[HSE06 hybrid DFT] HgP2 in P43212: cell volume per atom = 23 Å3/atom
[r2SCAN meta-GGA] MgTi3 in Pm-3m: cell volume per atom = 18 Å3/atom
[r2SCAN+rVV10] Cl5Cs2In in Pnma: cell volume per atom = 31 Å3/atom
[HSE06 hybrid DFT] GeTe4Zn2 in I-42m: cell volume per atom = 31 Å3/atom
[r2SCAN meta-GGA] LiSi in I41/a: cell volume per atom = 16 Å3/atom [expt.: volume 15.70 Å³/atom (293 K, diffraction)]
[DFT-LDA] AlRh6Ti5 in Immm: cell volume per atom = 14 Å3/atom
[r2SCAN meta-GGA] Au2Ga2Sn in P63/mmc: cell volume per atom = 20 Å3/atom
[r2SCAN meta-GGA] In5As3Se3 in Cm: cell volume per atom = 30 Å3/atom
[r2SCAN meta-GGA] Bi3O6Sc in Cc, no spin: cell volume per atom = 16 Å3/atom
[r2SCAN meta-GGA] Al24ScTi7 in P4/mmm: cell volume per atom = 16 Å3/atom
[r2SCAN meta-GGA] CuGa3La in I4mm: cell volume per atom = 19 Å3/atom [expt.: volume 19.17 Å³/atom (293 K, diffraction)]
[r2SCAN meta-GGA] Co16CuSi15 in Fm-3m: cell volume per atom = 10 Å3/atom